Crystal  Space group  Case  Functional  Remark  Result  measured
Sb5Te2  No. 139  -  rev-vdW-DF2  -  near-Fermi-level density of states (DOS, window half-width ≈ 0.2 eV) 0.550 states/eV per atom  -
Sn2Nb6As  No. 189  -  r²SCAN  -  near-Fermi-level density of states (DOS, window half-width ≈ 0.2 eV) 0.845 states/eV per atom  -
Sc4PdAg3  P4/mmm  -  r²SCAN  -  E_form -0.45 eV per atom  -
Ag15P4S16Cl3  No. 220  (110) in-plane biaxial strain of +3%  r²SCAN  doubtful: the cells may differ in a second way, such as a distortion that only some of them made, so their differences needn't come from the stated change  volume 22.0 Å3/atom  unstrained Ag15P4S16Cl3 (I-43d): volume = 21.49 Å³/atom (diffraction)
NiCu2Sn4  R-3m  -3% biaxial strain in the (0001) plane  GGA-PBEsol  -  volume 18.6 Å3/atom  -
Mg2EuGe2  No. 139  -  r²SCAN  -  net magnetic moment μ 1.44 μB per atom  -
AgBC4PN3  No. 160  under uniaxial strain of +1.2% in the [11-20] direction  HSE06+BSE  -  binding energy E_b of the lowest-energy direct exciton 2.869 eV; spectral position of the lowest-energy bright exciton 3.628 eV  -
Sr2Cu2O5  Pbam  -2% uniaxial strain along [001]  GGA-PBEsol  -  volume 12.0 Å3/atom  -
Sr2Cs2PAs  No. 99  -2.25% (001) biaxial strain, out-of-plane dimension fixed  HSE06  -  calculated band gap 1.95 eV  -
PtPd2Ni6  C2/m  on the lattice of PtPd2Cu6  HSE06  -  near-Fermi-level density of states (DOS, window half-width ≈ 0.2 eV) 0.326 states/eV per atom; near-E_F spin polarization -36.00 %; largest on-site spin moment 1.231 μB  -
Ta2SrPb3S9  No. 164  -  HSE06  -  E_form -0.82 eV per atom  -
Ga3Sc5N7P  P3m1  -  SevenNet-0 (machine-learned potential)  without LO-TO splitting  maximum zone-center phonon frequency (no LO-TO splitting) 653 cm-1  -